DFT results

Formula, Space group, Case, Method, Remark, Result, expt.
Mn2Ni4MgGa, R-3m, -, DFT (PBEsol), -, crystal density 7.569 g/cm3; mean NN distance 2.462 Å; lattice parameter a 4.080 Å; c-axis lattice parameter 20.03 Å; average Mg-site bond length (14 nearest neighbors) 2.680 Å, -
MoReSe4, P-6m2, -, rev-vdW-DF2, -, volume per atom 20 Å3/atom, -
GeSb2S4, R3m, -1% uniaxial strain along [0001], LAK, -, hole effective mass (harmonic mean over directions) 0.554 m₀, -
Ti3InN4, Pm-3m, -, DFT (PBE), -, volume per atom 11 Å3/atom, -
bcc Fe, -, -, r2SCAN meta-GGA, -, D(E) averaged from about 0.2 eV below to about 0.2 eV above EF 0.736 states/eV per atom; average electron speed at the Fermi level 4.527 10⁵ m/s; spin polarisation near the Fermi level -66.15 %; max. atomic spin moment ms 2.786 Bohr magnetons, "ordered moment = 2.2 μB (bcc, for Fe, 0 K, neutron diffraction)"
BaSrNb2O6, P4/mmm, +3% biaxial strain in the (100) plane, SevenNet-l3i5 (machine-learned potential), -, E_strain 25.44 meV atom⁻¹; mean biaxial stress (tension positive) 9.221 GPa, -
MgTiO3, P4mm, -, DFT (PBEsol), -, volume per atom 12 Å3/atom, MgTiO3 (R-3): volume = 10.25 Å³/atom (diffraction)
Co2NiPt, I4/mmm, -, rSCAN, -, net magnetic moment μ 1.3 μB/atom, -
In5P3Bi2, I-4m2, -, DFT (PBE), doubtful, D(E) averaged from about 0.2 eV below to about 0.2 eV above EF 0.043 states/eV per atom, -
CsAgF3, I4/mcm, -, r2SCAN meta-GGA, -, volume per atom 17 Å3/atom, volume = 17.94 Å³/atom (diffraction)
YIn2N3, C2/c, -, DFT (PBEsol), -, calculated minimum direct band gap 1.101 eV, -
B4 MgS, -, +1.6% biaxial strain in the (0001) plane, PET-OMat-S (machine-learned potential), -, volume per atom 23 Å3/atom, unstrained MgS (Fm-3m): volume = 17.61 Å³/atom (diffraction)
Y3CF5, P-62m, -, r2SCAN meta-GGA, doubtful, hole effective mass (harmonic mean over directions) 0.624 m₀, -
InGe2TaTe8, Cm, -, PBE+D3(BJ), -, shortest center-to-vertex distance in the In coordination polyhedron 2.824 Å; largest In–ligand distance in the first coordination shell 2.990 Å, -
Ti2TaNbCo8, R3m, +4.5% uniaxial strain along [11-20], DFT (PBEsol), -, axial stress under uniaxial loading (tensile positive) 13.61 GPa, -
MoN2, P6_3/mmc, -, DFT (PBE), -, volume per atom 10 Å3/atom, -
CdCo2O4, Pmmn, -, DFT (PBE), doubtful, effective mass of electrons 0.62 m₀, -
CsSe2O6, Fd-3m, -, DFT (PBE), -, volume per atom 14 Å3/atom, -
Sc2Ni2SnS, R3m, +2% biaxial strain in the (0001) plane, DFT (PBEsol), -, volume per atom 17 Å3/atom, -
Sc2GeSb2Se7, P-3m1, -, vdW-DF-C09, -, volume per atom 25 Å3/atom, -
Sn2Mo2SSe7, P3m1, -, r2SCAN+rVV10, -, calculated energy gap 0.0 eV, -
In2Te3, -, "2D slab, +1% biaxial strain in its plane", SevenNet-l3i5 (machine-learned potential), -, E_strain 1.057 meV atom⁻¹; mean in-plane 2D stress (positive = tensile) 0.522 N/m, -
CaMgB8, Pmn21, -1% biaxial strain in the (001) plane, DFT (PBE), -, largest B–ligand distance in the first coordination shell 1.872 Å; εzz (z normal to the (001) plane) 0.488 %, -
InGaSeTe, Ima2, +1.5% biaxial strain in the (001) plane, MACE-MPA-0 (machine-learned potential), -, E_strain 2.028 meV atom⁻¹; mean biaxial stress (tension positive) 0.714 GPa, -